DFT results

crystal; space group; case; method; remark; result; experimental value
L12 TiPt3; Pm-3m; +1% uniaxial strain along [001], other dimensions held; PBEsol; -; "energy relative to the unstrained cell 1.717 meV/atom; uniaxial stress, positive in tension 3.717 GPa"; -
Sc3SbIn2F14; Imm2; at 10 GPa; CHGNet 0.3.0 (machine-learned potential); -; volume 13.8 Å³/atom; -
Ba2TlSbO6; Fm-3m; -4.5% biaxial strain in the (001) plane; r2SCANh; -; calculated band gap 1.55 eV; -
Ba2FeGaO5; Ima2; -; PBE+U; -; "lattice constant a 15.69 Å; lattice constant b 5.949 Å; lattice constant c 5.825 Å"; -
BaNbS3; Pm-3m; +0.5% biaxial strain in the (001) plane; PBEsol; -; volume 22.6 Å³/atom; -
K2HgSiTe4; P4/nbm; P-42m order with 100% unlike pairs; SOGGA; -; "hole mass (harmonic mean over directions) 1.059 m_e; energy relative to the I-42m order 10.62 meV/atom"; -
Au2ZnGeS4; Pmn21; -; r2SCAN-L; doubtful: it includes the strain energy of another functional's geometry; energy of formation -0.31 eV/atom; -
Nb8CuNi3Ga12; R-3m; -; PET-OMat-S (machine-learned potential); -; volume 15.0 Å³/atom; -
Pb2Ti4O9F2; C2/m; +2% biaxial strain in the (010) plane; PBEsol; -; volume 12.7 Å³/atom; -
Ba2OsN2; I4/mmm; -; HSE06; doubtful; hole mass (harmonic mean over directions) 0.896 m_e; -
V2FeNi3; P4/mmm; -; HSE06; -; calculated band gap 0.00 eV; -
Re5Ag3; Cmm2; -; PET-MAD-S 1.6 (machine-learned potential); -; energy of formation 0.43 eV/atom; -
Sr2Mg5Si3; P4mm; -; r2SCAN; -; "lattice constant a 4.489 Å; lattice constant c 11.88 Å; density 2.643 g/cm³; mean distance to the nearest neighbour 2.799 Å"; -
Ba3Hg4Ge2; C2/m; -; PET-MAD-S 1.6 (machine-learned potential); -; bulk modulus 36 GPa; -
Ca3Al3Si2TaO14; P321; -; r2SCAN; -; volume 11.9 Å³/atom; -
Pd5Cu; P4/mmm; -; r2SCAN; -; volume 14.4 Å³/atom; -
C6F8O4; P-1; at 3 GPa; LDA; doubtful; mean electron mass 4.83 m_e; -
Ba2MnMoO6; Fm-3m; -; r2SCAN; -; largest spin moment on one atom 4.456 μB; ordered moment 3.87 μB (for Mn, 1.5 K, neutron powder diffraction)
Cs3NaO8; C2/m; -; PBEsol; -; mean distance from the Na site to its 10 nearest neighbours 2.746 Å; -
MnRuRhGa; R3m; -; SevenNet-l3i5 (machine-learned potential); -; "shear modulus (Hill average) 26.77 GPa; Young's modulus (Hill average) 77.26 GPa; elastic constant C11 259.9 GPa; elastic constant C12 208.1 GPa; elastic constant C13 204.2 GPa; elastic constant C33 281.3 GPa"; -
LiNbRuSi; F-43m; -; r2SCAN; -; volume 13.7 Å³/atom; -
SrScAg2Ga2; P-3m1; +0.75% uniaxial strain along [0001]; r2SCAN; -; calculated band gap 0.00 eV; -
ScCuV2O7; C2; -; PET-OMat-S+D3(BJ) (machine-learned potential); -; "shear modulus (Hill average) 30.44 GPa; Young's modulus (Hill average) 82.59 GPa; Poisson's ratio (Hill average) 0.357; longitudinal speed of sound in a polycrystal 6.033 km/s; transverse speed of sound in a polycrystal 2.848 km/s; elastic Debye temperature 406.1 K"; -
Bi2GaS4I; C2/m; -; r2SCAN; -; energy of formation -0.53 eV/atom; -
Sn3NbS3Se5; P3m1; -; r2SCAN+rVV10; -; "density 5.390 g/cm³; mean distance to the nearest neighbour 2.621 Å; lattice constant a 3.696 Å; lattice constant c 24.48 Å; mean distance from the Nb site to its 6 nearest neighbours 2.593 Å"; -
SrCdH4F8; F222; -; HSE06; -; calculated band gap 7.94 eV; -
CaZn2O3; P3m1; at 12 GPa; PBEsol; doubtful; hole mass (harmonic mean over directions) 1.151 m_e; -
Sc3Co2Al4; P-6; spins ferromagnetic; PBEsol+SOC; -; net moment 0.06 μB/atom; -
C14H12N2O4; P-1; -0.8% biaxial strain in the (001) plane; HSE06+D3; -; "lattice constant a 3.812 Å; lattice constant b 8.780 Å; lattice constant c 9.772 Å; density 1.498 g/cm³; mean distance to the nearest neighbour 1.131 Å; shortest distance from O to its first shell of neighbours 1.053 Å"; C14H12N2O4 (P-1): a = 3.875, b = 8.906, c = 10.016 Å (on the paper's own axes)
AuAg6; R-3m; -; PET-OMat-S (machine-learned potential); -; volume 17.9 Å³/atom; -
CGa4Cl6O; R3m; at 1 GPa; HSE06+D3; -; calculated band gap 3.59 eV; -
InB3P3As; Cm; -; vdW-DF-C09; doubtful: it includes the strain energy of another functional's geometry; energy of formation 0.09 eV/atom; -